DFT results

[SevenNet-l3i5+D3(BJ) (machine-learned potential)] monoclinic ordered RuGe0.5Si0.5 (No. 4): volume = 13.5 Å³/atom
[PBEsol] In7P5As2 (R3m), -1.2% uniaxial strain along [0001]: volume = 26.0 Å³/atom
[Buckingham (force field)] TiO2 (P42/nmc): volume = 9.6 Å³/atom; vs observed: TiO2 (P42/mnm): volume = 10.41 Å³/atom (diffraction)
[PBE] rhombohedral ScZnInO4 (No. 160), +1% biaxial strain in the (0001) plane: volume = 13.2 Å³/atom